DFT results

PBEsol gives the (0001) hcp palladium surface (9.1 Å thick) a theoretical band gap of 0.00 eV. In the lab, bulk Pd (phase not stated) shows a band gap of 0 eV (a metal, no gap).
PBEsol gives a neutral C monovacancy in Ga2CS (No. 8) (32-atom supercell, +3.6% in-plane biaxial strain, (10-10)-oriented in the ordered crystal's frame, pure-element reservoirs) (remark: doubtful) a formation energy of 0.73 eV.
PBE predicts that Co8FeSe6S2 (No. 139) (remark: doubtful: it includes the strain energy of another functional's geometry) has an energy of mixing from FeCo8S8 and FeCo8Se8 in the Fm-3m structure of 10.74 meV/atom.
LDA gives the (11-20) surface of anti-CdCl2-type Cs2O (R-3m) (10.3 Å film) a theoretical smallest direct gap of 0.786 eV. When bulk Cs2O (R-3m) is measured, the smallest direct gap is 2.2 eV (powder, 4.2 K, optical absorption).
TPSS gives Zn4TeSe2O (No. 111) a volume of 21.3 Å³/atom.
PBE gives the (100) AlFe6AsN2 surface (No. 121) (5.2 Å thick) a work function of 4.30 eV.
PBE predicts that the (100) surface of ZrNiSi2 (Pmn21) (3.9 Å film) has a surface energy of 1.46 J/m2.
PET-OMat-S (machine-learned potential) gives a neutral N monovacancy (site 2 of 12) in Al6GaYIn4N12 (No. 1) (24-site supercell, all Δμ = 0 relative to the elemental phases) a formation energy of 2.94 eV.
PET-OMat-S (machine-learned potential) predicts that Sn2Pb2Te3Se (No. 139) has a volume of 33.1 Å³/atom.
r²SCAN gives Mg4CaSr (No. 186) (remark: doubtful: it includes the strain energy of another functional's geometry) an energy of mixing from SrMg2 and CaMg2 in the P63/mmc structure of 3.027 meV/atom.
optB88-vdW predicts that a (11-20) film of InAlP2 (about 8 Å thick ({110} on the underlying cubic axes)) has an electron affinity of 4.21 eV.
PBE predicts that ScTaO4 (C2/m) has a formation energy of -3.20 eV/atom.